tellurium(VI) oxide (space group C2/m) / r2SCAN+rVV10 / calculated direct band gap 3.338 eV
Cs$_{2}$BaCd$_{2}$O$_{4}$ (space group C2/m), (010)-oriented surface, 7.9 Å film / rVV10 / calculated direct band gap 1.533 eV
ordered Hf$_{0.5}$Ti$_{0.5}$SSe (space group Pm) / r2SCAN+D3(BJ) (remark: doubtful: the gap is so narrow that the bands may be crossed or inverted) / calculated direct band gap 0.188 eV
Ra2SrPo3 (space group P-3m1), (10-10) surface, 13.1 Å film / HISS (remark: doubtful: the cell's symmetry or starting geometry may have kept it from a lower structure) / calculated direct band gap 1.312 eV
La$_{2}$SbTe$_{3}$ (space group P4/nmm), (100)-oriented surface, 8.8 Å film / DFT (LDA) / calculated direct band gap 0.197 eV
ordered HfS$_{1.5}$Se$_{0.5}$ (space group P$\bar{3}$m1), freestanding sheet, 2 layers / HSE06+D3 / calculated direct band gap 1.619 eV
Zn$_{2}$In$_{2}$O$_{5}$ (space group R3m), (11$\bar{2}$0)-oriented surface, 5.2 Å film / N12 / calculated direct band gap 1.037 eV
ordered Ga$_{0.75}$Al$_{0.25}$N (space group R3m), (11$\bar{2}$0)-oriented surface, 6.3 Å film / hybrid DFT (HSE06) / calculated direct band gap 3.081 eV [experiment: Ga0.75Al0.25N (alloy, P63mc): band gap 3.95 eV (film, 106 nm, 300 K, spectroscopic ellipsometry)]
CsLaTe2 (space group R3m), (11-20) surface, 11.7 Å film / HISS / calculated direct band gap 2.393 eV
NaAcTe$_{2}$ (space group R$\bar{3}$m), (11$\bar{2}$0)-oriented surface, 4.7 Å film / DFT (r2SCAN) / calculated direct band gap 2.774 eV
ordered InAs$_{0.2}$Sb$_{0.8}$ (space group I$\bar{4}$) / hybrid DFT (HSE06) / calculated direct band gap 0.269 eV
CsTl$_{2}$NbTe$_{4}$ (space group I$\bar{4}$2m) / hybrid DFT (HSE06) / calculated direct band gap 2.326 eV